AgAu2Sn (P-6m2, no. 187) (-2% biaxial strain parallel to (0001)) was studied in LDA, where its V/N equals 20.4 Å³/atom.
When Ti (P63/mmc) is measured, the volume is 17.66 Å³/atom (diffraction). fcc Ti was studied in rSCAN, where its V/N equals 17.2 Å³/atom.
Within PET-OMAD-S (machine-learned potential), RhRu (P2/m, no. 10) (+0.75% biaxial strain parallel to (010)) is found to have a V/N of 13.5 Å³/atom.
Within SevenNet-l3i5 (machine-learned potential), Hf5CuSn3 (P63/mcm) (at 8 GPa) is found to have a V/N of 19.5 Å³/atom.